Computed values

We ran rev-vdW-DF2 on trigonal Cr2PI (space group P3m1, no. 156) and found that its computed band-gap energy is 0.00 eV. We ran DFT-PBE on orthorhombic ZrV2N3 (space group Immm, no. 71) and found that its computed band-gap energy is 0.00 eV. When monoclinic NiAuSn6Bi2 (space group P2, no. 3) is calculated with DFT (LDA), the computed band-gap energy is 0.00 eV. We ran HSE06@PBE on cubic tin(IV) nitride (space group I-43d, no. 220) and found that its computed band-gap energy is 1.02 eV. In experiments on Sn3N4 (γ, spinel, Fd-3m), the band gap is 1.55 eV. When TiReS2Se2 (space group P-6m2) (on the lattice of NbReS2Se2) is calculated with DFT-r2SCAN, the computed band-gap energy is 0.00 eV. When rhombohedral InGaO3 (space group R32, no. 155) is calculated with TPSS, the computed band-gap energy is 1.47 eV. As measured, InGaO3 (β-Ga2O3 type, C2/m) has a band gap of 3.3 eV (approximate). We ran DFT-PBEsol on a 2D sheet of BiInTe3 and found that its computed band-gap energy is 0.44 eV. We ran HSE06@PBE on B4 zinc(II) oxide (uniaxially strained by +1.5% along [11-20]) and found that its computed band-gap energy is 2.56 eV. When unstrained ZnO (P63mc) is measured, the band gap is 3.44 eV (0 K, direct). We ran HSE06@PBE on tetragonal strontium tungstate (P = 7.5 GPa) and found that its computed band-gap energy is 6.34 eV. We ran LAK on orthorhombic SnTiO2S (space group Pmm2, no. 25) (P = 5 GPa) and found that its computed band-gap energy is 0.00 eV. We ran DFT-r2SCAN on trigonal ordered Sn0.25Si0.75 (space group P3m1, no. 156) (P = 1 GPa) (remark: doubtful: the gap is so narrow that the bands may be crossed or inverted) and found that its computed band-gap energy is 0.12 eV. When tetragonal Ba2PbHf3O9 (space group P4/mmm, no. 123) (biaxial ε_∥ = +1.5%, (110) plane) is calculated with DFT-PBEsol, the computed band-gap energy is 3.13 eV. When tetragonal HfZrTiSiO8 (space group I-4m2, no. 119) (+2% (110) biaxial strain, out-of-plane dimension fixed) is calculated with GW (G0W0@PBE), the computed band-gap energy is 5.60 eV. We ran DFT-r2SCAN on a sheet of HfSnS4 and found that its computed band-gap energy is 0.71 eV. We ran mBJ on thortveitite-type yttrium pyrosilicate (biaxial ε_∥ = -3%, (100) plane) (remark: doubtful: the k-points may have missed a band edge, or a crossing of bands) and found that its computed band-gap energy is 6.82 eV. When trigonal ordered Sn0.5Si0.5C (space group P3m1, no. 156) (under uniaxial strain of -3% in the [0001] direction, other dimensions fixed) is calculated with DFT-PBEsol, the computed band-gap energy is 0.61 eV. We ran HSE06@PBE on trigonal ordered ZnS0.875Se0.125 (space group P3m1, no. 156) and found that its computed band-gap energy is 2.74 eV. When WNb3Se2Te6 (space group P3m1) is calculated with DFT (LDA), the computed band-gap energy is 0.00 eV. When tetragonal indium bismuthide (space group P4/nmm, no. 129) (uniaxially strained by -2.4% along [001]) is calculated with DFT-PBE, the computed band-gap energy is 0.00 eV. We ran DFT-r2SCAN on Ta2Cl (space group C2/m) and found that its computed band-gap energy is 0.00 eV. We ran HSE06@PBE on corundum-type In2O3 (space group R-3c) (+2% biaxial strain in the (0001) plane, other dimensions held) and found that its computed band-gap energy is 2.37 eV. Experimentally, unstrained In2O3 (corundum type, R-3c) has a band gap of 3.0 eV (approximate). We ran HSE06@PBE on rhombohedral Li2ZrTeO6 (space group R3, no. 146) and found that its computed band-gap energy is 5.00 eV. In the lab, it shows a band gap of 4.06 eV. We ran PBE0@PBE on RbAuC2N2 (space group R-3) and found that its computed band-gap energy is 5.07 eV. When cubic perovskite potassium niobium oxide is calculated with GW (G0W0@PBE), the computed band-gap energy is 2.26 eV.